Within DFT (r2SCAN), SrAuAl2Ge (I4mm) (at 1 GPa) is found to have a cell parameter a of 4.280 Å, a lattice parameter c of 11.25 Å, a density ρ of 6.628 g/cm^3, a nearest-neighbor distance averaged over all atoms of 2.697 Å, a shortest Al–X distance (X in the first shell) of 2.536 Å and a longest Al bond length in the first coordination shell of 3.026 Å.
Within HSE06+D3, orthorhombic NOCl (Pnma, orthorhombic) is found to have a cell parameter a of 5.174 Å, a unit-cell parameter b of 3.614 Å, a lattice parameter c of 12.31 Å, a density ρ of 1.888 g/cm^3, a nearest-neighbor distance averaged over all atoms of 1.555 Å and a shortest O–X distance (X in the first shell) of 1.113 Å.
triclinic C12H12N2Se2 (P-1, triclinic) (at a pressure of 3 GPa) was studied in HSE06+D3, where its cell parameter a equals 6.420 Å, its unit-cell parameter b equals 6.965 Å, its lattice parameter c equals 7.142 Å, its density ρ equals 2.195 g/cm^3, its nearest-neighbor distance averaged over all atoms equals 1.197 Å and its Se-site bond distance averaged over the first neighbor shell equals 1.896 Å.
Experiment gives YbFe2O4 (R-3m) a = 3.455 Å (YbFe2O4 type, single crystal, X-ray diffraction). Within DFT-PBEsol, rhombohedral YbFe2O4 (R-3m, rhombohedral) is found to have a cell parameter a of 3.454 Å, a lattice parameter c of 24.14 Å and a ⟨d⟩ from the Yb site to its 6 NNs of 2.258 Å.
Within DFT (r2SCAN), orthorhombic NiAuSn8 (C222, orthorhombic) is found to have a cell parameter a of 6.442 Å, a unit-cell parameter b of 11.56 Å, a lattice parameter c of 6.472 Å, a density ρ of 8.308 g/cm^3 and a nearest-neighbor distance averaged over all atoms of 2.728 Å.
Within r2SCAN+rVV10, monoclinic Zr2Pt2Se5Te3 (Pm, monoclinic) (uniaxially strained by +0.8% along [100]) is found to have a cell parameter a of 6.342 Å, a unit-cell parameter b of 3.822 Å, a lattice parameter c of 12.56 Å, a density ρ of 7.372 g/cm^3, a nearest-neighbor distance averaged over all atoms of 2.608 Å and a shortest Se–X distance (X in the first shell) of 2.538 Å.
tetragonal Nd2Ir3RhGe4 (P-4m2, tetragonal) (at a pressure of 5 GPa) was studied in DFT (r2SCAN), where its cell parameter a equals 4.219 Å, its lattice parameter c equals 9.985 Å, its density ρ equals 11.76 g/cm^3, its nearest-neighbor distance averaged over all atoms equals 2.595 Å and its ⟨d⟩ from the Nd site to its 16 NNs equals 3.243 Å.
Within hybrid DFT (HSE06), Ga2InPAs2 (P3m1) is found to have a cell parameter a of 4.064 Å, a lattice parameter c of 19.98 Å, a density ρ of 5.054 g/cm^3, a nearest-neighbor distance averaged over all atoms of 2.452 Å, a shortest As–X distance (X in the first shell) of 2.459 Å and a longest As bond length in the first coordination shell of 2.633 Å.
Within DFT (r2SCAN), monoclinic Ag3Pd2Sn (C2, monoclinic) (at a pressure of 5 GPa) is found to have a cell parameter a of 8.607 Å, a unit-cell parameter b of 5.040 Å, a lattice parameter c of 5.506 Å, a density ρ of 11.03 g/cm^3, a nearest-neighbor distance averaged over all atoms of 2.777 Å and a shortest Pd–X distance (X in the first shell) of 2.767 Å.
Within DFT (r2SCAN), rhombohedral MgAl2GeO6 (R3, rhombohedral) is found to have a cell parameter a of 4.863 Å, a lattice parameter c of 13.22 Å, a density ρ of 4.545 g/cm^3 and a nearest-neighbor distance averaged over all atoms of 1.874 Å.
rhombohedral Ga4In3P5As2 (R3m, rhombohedral) (-1.5% equibiaxial strain in (0001)) was studied in DFT (r2SCAN), where its cell parameter a equals 3.972 Å, its lattice parameter c equals 69.99 Å, its density ρ equals 4.835 g/cm^3, its nearest-neighbor distance averaged over all atoms equals 2.411 Å, its shortest P–X distance (X in the first shell) equals 2.346 Å and its longest P bond length in the first coordination shell equals 2.553 Å.
When C12H6N2O2S (P21/c) is measured, a = 4.43 Å (single crystal, 120 K, single-crystal X-ray diffraction, on the paper's own axes). monoclinic C12H6N2O2S (P21/c, monoclinic) (at a pressure of 6 GPa) was studied in HSE06+D3, where its cell parameter a equals 4.054 Å, its unit-cell parameter b equals 20.07 Å, its lattice parameter c equals 10.38 Å, its density ρ equals 1.990 g/cm^3, its nearest-neighbor distance averaged over all atoms equals 1.211 Å and its shortest H–X distance (X in the first shell) equals 1.076 Å.
Within DFT (r2SCAN), V5Ge (Cmmm) is found to have a cell parameter a of 4.135 Å, a unit-cell parameter b of 12.32 Å, a lattice parameter c of 3.146 Å, a density ρ of 6.784 g/cm^3, a nearest-neighbor distance averaged over all atoms of 2.560 Å and a shortest V–X distance (X in the first shell) of 2.530 Å.
cubic Nb7Ru (Im-3m, cubic) was studied in DFT (r2SCAN), where its cell parameter a equals 6.511 Å, its density ρ equals 9.039 g/cm^3, its nearest-neighbor distance averaged over all atoms equals 2.820 Å, its shortest Ru–X distance (X in the first shell) equals 2.820 Å and its longest Ru bond length in the first coordination shell equals 2.820 Å.
Within DFT (r2SCAN), Sn4Ge2Se3Te3 (P2/m) (at 4 GPa) is found to have a cell parameter a of 7.202 Å, a unit-cell parameter b of 4.189 Å, a lattice parameter c of 10.34 Å, a density ρ of 6.600 g/cm^3, a nearest-neighbor distance averaged over all atoms of 2.907 Å and a shortest Te–X distance (X in the first shell) of 2.916 Å.
orthorhombic TiPtGe2 (Pmc21, orthorhombic) (uniaxially strained by -3% along [010]) was studied in DFT-PBEsol, where its cell parameter a equals 3.443 Å, its unit-cell parameter b equals 6.240 Å, its lattice parameter c equals 6.070 Å, its density ρ equals 9.886 g/cm^3, its nearest-neighbor distance averaged over all atoms equals 2.547 Å and its shortest Ge–X distance (X in the first shell) equals 2.515 Å.